Benchmark for Ag2F5 (P-1)

Volume
- lab: 13.96 Å³/atom (diffraction)
- calculated, r2SCAN: 13.94 Å³/atom
- calculated, HSE06: 15.71 Å³/atom